Simulation summary

Experimentally, MoBr3 (Pmmn) has a = 6.077, b = 11.442, c = 6.605 Å (298 K, diffraction, on the paper's own axes). With HSEsol, we obtain for molybdenum bromide (MoBr3) in Pmmn, no. 59 an a of 6.133 Å, a lattice parameter b of 11.857 Å and a lattice constant c of 6.844 Å.
With DFT (LDA), we obtain for HfAu3 intermetallic in Pmmn, no. 59 an a of 4.747 Å, a lattice parameter b of 5.955 Å and a lattice constant c of 4.846 Å.